We ran rVV10 on trigonal Al₃ScS₄F₄ (space group P3m1) (at the lattice parameters of Al₃GaS₄F₄) and found that its calculated energy band gap is 3.26 eV.
When monoclinic MgSbSe₂I (space group C2/m) is calculated with HSE06 hybrid DFT, the calculated energy band gap is 1.94 eV.
When orthorhombic Al₃Rh₅ (space group Cmmm) is calculated with DFT (PBEsol), the calculated energy band gap is 0.00 eV.
When SiO2 (space group Cc) (+4.5% shear strain between [010] and [001]) is calculated with DD-RSH-CAM, the calculated energy band gap is 10.85 eV. Experimentally, unstrained SiO2 (phase not stated) has a band gap of 9.0 eV (300 K).
When trigonal ordered Sn₂ZnSe₂.₅Te₀.₅ (space group P3m1) (at the lattice parameters of Hg₄Zn₂Se₅Te) is calculated with HSE06 hybrid DFT, the calculated energy band gap is 0.00 eV.
We ran DFT-LDA on orthorhombic AlGa₂B₂N₅ (space group Imm2) (shear strain of +1.8% between the [010] and [001] directions) and found that its calculated energy band gap is 2.92 eV.
When orthorhombic ordered In₀.₇₅Al₀.₂₅Sb₀.₂₅P₀.₅As₀.₂₅ (space group Ima2) (+2% biaxial strain in (001), no Poisson relaxation) is calculated with PBE0, the calculated energy band gap is 1.27 eV.
We ran HSE06 hybrid DFT on tetragonal W₅Si₃ (space group I4/mcm) (biaxial ε∥ = +1.6%, (110) plane) and found that its calculated energy band gap is 0.00 eV. Experimentally, unstrained W5Si3 (I4/mcm) has a band gap of 0 eV (a metal, no gap).
We ran HSE06+D3(BJ) on C4MnNSe5 (space group C2/c) and found that its calculated energy band gap is 1.58 eV.
When triclinic C₃₄H₂₆ (space group P-1) (1.5 GPa) is calculated with SCC-DFTB+LJ (tight binding), the calculated energy band gap is 2.16 eV.
We ran TPSS on rhombohedral Al₅In₂As₆Sb (space group R3m) and found that its calculated energy band gap is 0.00 eV.
We ran r2SCAN meta-GGA on tetragonal SnGaCuSe₄ (space group I-4) (+2% biaxial strain in (001), no Poisson relaxation) and found that its calculated energy band gap is 0.77 eV. As measured, unstrained SnGaCuSe4 (tetragonal) has a band gap of 1.42 eV.
When tetragonal TaRuPb₂O₆ (space group P4/mmm) (10 GPa) is calculated with TPSS, the calculated energy band gap is 0.00 eV.
We ran PBEsol+SOC on MgHfZn (space group P4/nmm) and found that its calculated energy band gap is 0.00 eV.
We ran HSE12s on hcp Al (-1.6% uniaxial strain parallel to [0001]) and found that its calculated energy band gap is 0.00 eV. In the lab, unstrained Al (phase not stated) shows a band gap of 0 eV (a metal, no gap).
When HfWMn4 (space group F-43m) is calculated with HSE06 hybrid DFT, the calculated energy band gap is 0.00 eV.
We ran MS0 on tetragonal Ni₃Pt₃GeSi₂ (space group I-4m2) (8 GPa) and found that its calculated energy band gap is 0.00 eV.
When rhombohedral ordered CdHf₀.₅Ti₀.₅O₃ (space group R3) (+3% uniaxial strain parallel to [0001]) is calculated with DSH, the calculated energy band gap is 5.22 eV.
We ran HSE06 hybrid DFT on trigonal SnGeSe₃ (space group P-31m) and found that its calculated energy band gap is 0.00 eV.
We ran optB88-vdW on cubic WV₆Si (space group Pm-3) and found that its calculated energy band gap is 0.00 eV.
We ran HSE06 hybrid DFT on Na2IrF6 (space group P-31m) (+1% biaxial strain in the (0001) plane, other dimensions held) and found that its calculated energy band gap is 2.08 eV.
We ran HSE06+D3(BJ) on C5H5Br5 (space group P21/c) (at 2 GPa) and found that its calculated energy band gap is 4.82 eV.
We ran HISS on triclinic C₃S₈ (space group P-1) (2 GPa) and found that its calculated energy band gap is 2.27 eV.
We ran HSE06 hybrid DFT on trigonal AgTiB (space group P-3m1) and found that its calculated energy band gap is 0.00 eV.